Computed values

| Crystal | Symmetry | System | Method | Remark | Result | measured |
|---|---|---|---|---|---|---|
| tetragonal BaAgAl6 | P4/mmm, no. 123 | - | r2SCAN-L | - | density of electronic states g(E) within roughly 0.2 eV on either side of the Fermi level 0.288 states/eV per atom | - |
| orthorhombic Rb2PdO2 | Immm, no. 71 | - | DFT (PBEsol) | - | volume per atom 17 Å^3/atom | - |
| monoclinic magnesium metatitanate | C2/m, no. 12 | - | PET-MAD-S 1.6 (machine-learned potential) | - | lowest optical phonon frequency at Γ (imaginary shown as negative) 116.8 cm^-1; mean κ_lat (T = 300 K) 10.49 W/(m K); directionally averaged lattice thermal conductivity at 300 K without isotope scattering 10.61 W/(m K) | MgTiO3 (R-3): thermal conductivity 6.7 W/(m K) (ceramic, 298 K, 1.7% porosity) |
| tetragonal ScAlN2 | P4/nmm, no. 129 | at 1.5 GPa | hybrid DFT (HSE06) | - | calculated energy band gap 1.3 eV | - |
| trigonal SrGe2Te3 | P-3m1, no. 164 | - | DFT (LDA) | - | formation energy per atom -0.6 eV/atom | - |
| orthorhombic CsRbLi2Hg2Te4 | Cmm2, no. 35 | - | DFT (r2SCAN) | - | volume per atom 36 Å^3/atom | - |
| monoclinic ScWN3 | P2_1/m, no. 11 | - | DFT (r2SCAN) | - | theoretical density 6.606 g cm⁻³; mean nearest-neighbour distance 1.935 angstrom; lattice parameter a 5.471 angstrom; lattice parameter b 3.329 angstrom; c lattice constant 7.572 angstrom; conventional unit cell angle β 99.20 ° | - |
| trigonal Sn6SiC | P3m1, no. 156 | +1.5% equibiaxial strain in (0001) | DFT (r2SCAN) | - | density of electronic states g(E) within roughly 0.2 eV on either side of the Fermi level 0.225 states/eV per atom; strain-induced change in total energy 3.990 meV/atom; average in-plane stress (σ_xx + σ_yy)/2 (tensile > 0) 1.520 GPa | - |
| orthorhombic Ca3MgO4 | Cmmm, no. 65 | +1.6% axial strain in the [001] direction | HSE06+BSE | - | refractive index at 589 nm including excitonic effects 2.014 | - |
| cubic MnIrCo4 | F-43m, no. 216 | - | TM | - | density of electronic states g(E) within roughly 0.2 eV on either side of the Fermi level 0.809 states/eV per atom; DOS spin polarization near E_F -65.61 %; largest local spin magnetic moment μ_spin 3.490 μ_B | - |
| orthorhombic TiNb2Mo3 | Cmmm, no. 65 | - | DFT (r2SCAN) | - | volume per atom 16 Å^3/atom | - |
| trigonal silver aluminum disulfide | P3m1, no. 156 | (11-20) in-plane biaxial strain of -2.4%, no out-of-plane cell relaxation | HSE12 | - | calculated direct gap E_g,dir 3.567 eV | unstrained AgAlS2 (chalcopyrite, I-42d): band gap 3.13 eV |
| orthorhombic hafnium germanate | Pmmm, no. 47 | - | DFT (PBEsol) | - | elastic Debye temperature θ_D 547.2 K; direction-averaged hole mass m_h (harmonic mean) 1.967 m_e | - |
| rhombohedral zinc metatitanate | R3c, no. 161 | using the ZnSnO3 cell parameters | rSCAN | - | calculated energy band gap 3.3 eV | unstrained ZnTiO3 (R-3): band gap 3.06 eV |
| tetragonal manganese copper nitride | P-4m2, no. 115 | using the Mn3GaN cell parameters | hybrid DFT (HSE06) | - | density of electronic states g(E) within roughly 0.4 eV on either side of the Fermi level 0.366 states/eV per atom; largest local spin magnetic moment μ_spin 3.894 μ_B | unstrained Mn3CuN (tetragonal, P4/mmm): ordered moment 1.12 μB (for Mn, Mn III site, approximate) |
| orthorhombic SnPbGe4 | Imm2, no. 44 | - | PET-OMAD-S (machine-learned potential) | - | volume per atom 27 Å^3/atom | - |
| Tl2Pb2S3 | C2/m | +2% biaxial strain in the (001) plane, other dimensions held | rVV10 | - | strain-induced change in total energy 6.018 meV/atom; average in-plane stress (σ_xx + σ_yy)/2 (tensile > 0) 1.562 GPa | - |
| ZnGa2Se2S2 | C2 | - | DFT (r2SCAN) | - | formation energy per atom -0.8 eV/atom | - |
| BaAgGe | P-6m2 | - | SCAN | - | volume per atom 29 Å^3/atom | - |
| scheelite-type calcium molybdate | I4_1/a, no. 88 | +1% equibiaxial strain in (110) | r2SCANh | - | calculated direct gap E_g,dir 4.802 eV | unstrained CaMoO4 (tetragonal scheelite, I41/a): band gap 4.5 eV (single crystal, optical absorption) |
| L21 TaRu2Al | - | - | revTPSS | - | calculated energy band gap 0.0 eV | - |
| AgIn2Sn | P4mm | - | DFT (r2SCAN) | - | lattice parameter a 3.258 angstrom; c lattice constant 8.976 angstrom; theoretical density 7.952 g cm⁻³; mean nearest-neighbour distance 3.079 angstrom | - |
| RbYS2 | P-3m1 | - | hybrid DFT (HSE06) | - | calculated direct gap E_g,dir 3.811 eV | - |
| tetragonal NiPdAu2Sn8 | I4/mmm, no. 139 | - | DFT (r2SCAN) | without LO-TO splitting | highest optical phonon frequency at Γ 155 cm^-1 | - |
| Mn3HgTe4 | P1 | -1.5% uniaxial strain along [010] | DFT (PBEsol) | - | calculated energy band gap 0.9 eV | - |
| tetragonal Ga4NAs2Sb | I-42m, no. 121 | at 0.5 GPa | DFT (PBEsol) | - | calculated energy band gap 0.3 eV | - |
| MgCuP | P4/nmm | - | hybrid DFT (HSE06) | - | electron effective mass 0.41 m_e | - |
| 2H-silver aluminum oxide | - | -1.5% equibiaxial strain in (11-20) | r2SCAN+D3(BJ) | - | lowest optical phonon frequency at Γ (imaginary shown as negative) 30.54 cm^-1; ⟨ε_∞⟩ 5.316; direction-averaged n(0) 2.306 | - |
| tetragonal Mo2RuIr5Al4 | I4/mmm, no. 139 | -1.6% axial strain in the [100] direction | PET-MAD-S 1.6 (machine-learned potential) | without LO-TO splitting | highest optical phonon frequency at Γ 405 cm^-1 | - |
| beta-cristobalite SiO2 | I-42d | +2% uniaxial strain along [110] | BKS (force field) | doubtful | strain-induced change in total energy 1.726 meV/atom; uniaxial tensile stress (negative in compression) 1.694 GPa | - |
| tetragonal CuBiOTe | P4/nmm, no. 129 | +0.75% axial strain in the [100] direction | hybrid DFT (HSE06) | - | calculated direct gap E_g,dir 0.692 eV; strain-induced change in total energy 0.367 meV/atom; uniaxial tensile stress (negative in compression) 0.807 GPa | - |
| trigonal In2Ga3AlP6 | P3m1, no. 156 | - | hybrid DFT (HSE06) | - | calculated energy band gap 1.7 eV | - |